DFT results

Formula	Space group	Theory	Remark	Result	expt.
BeTe	F-43m	B3LYP	-	incompressibility 55 GPa	bulk modulus 66.8 GPa (zinc blende (B3), powder, 300 K)
orthorhombic CsVO3	Pbcm	HSE06+D3	-	V/N 18.6 A^3/atom	volume 19.11 Å³/atom (diffraction)
β-KBiSe2	-	HSE06, corrected for spin-orbit coupling	-	enthalpy of formation -0.77 eV atom⁻¹	-
paraguanajuatite (Bi2Se3)	-	r2SCAN	-	V/N 30.3 A^3/atom	volume 28.38 Å³/atom (diffraction)
rock-salt SrO	Fm-3m	LAK	-	C33 184 GPa; C44 57.2 GPa; C66 57.2 GPa	C44 59 GPa (rock salt, single crystal)
trigonal Cs2HfF6	P-3m1	r2SCAN	-	theoretical smallest direct band-gap energy Eg,dir 8.27 eV	-
Cs2CuNbSe4	Fddd	revPBE	-	V/N 38.6 A^3/atom	volume 33.39 Å³/atom (293 K, diffraction)
wolframite-type MgMoO4	-	revPBE	-	static εr 16.9	MgMoO4 (C2/m): static permittivity 7 (polycrystal, microwave measurement)
B2 ScRh	Pm-3m	vdW-DF3-opt2	-	enthalpy of formation -1.04 eV atom⁻¹	formation enthalpy -189 kJ/mol
α-MnSO4	-	r2SCANh	-	V/N 12.0 A^3/atom	volume 12.09 Å³/atom (diffraction)
U3Si	I4/mcm	vdW-DF2	-	V/N 22.0 A^3/atom	volume 19.77 Å³/atom (diffraction)
calcite-type FeBO3	R-3c	rVV10	-	theoretical Eg 0.70 eV	-
matlockite-type BiOCl	-	r2SCAN+rVV10	the highest of several in any direction	νLO(Γ) 543 1/cm	-
rock-salt BaSe	Fm-3m	optB86b-vdW	-	V/N 35.8 A^3/atom	volume 35.94 Å³/atom (diffraction)
cubic Ru3Sn7	Im-3m	r2SCANh	-	V/N 20.5 A^3/atom	volume 20.46 Å³/atom (293 K, diffraction)
hcp Re	P63/mmc	PBE	-	aggregate shear modulus 174 GPa; isotropic modulus of elasticity E 451 GPa; ν_iso 0.295; C11 615 GPa; C12 271 GPa; C13 216 GPa	shear modulus 176 GPa (polycrystal, 293 K), Young's modulus 463 GPa, Poisson's ratio 0.26 (hcp), C11 616 GPa (single crystal), C12 270 GPa (single crystal, 298 K, adiabatic), C13 195.9 GPa (hexagonal, single crystal, 293 K, ultrasonic)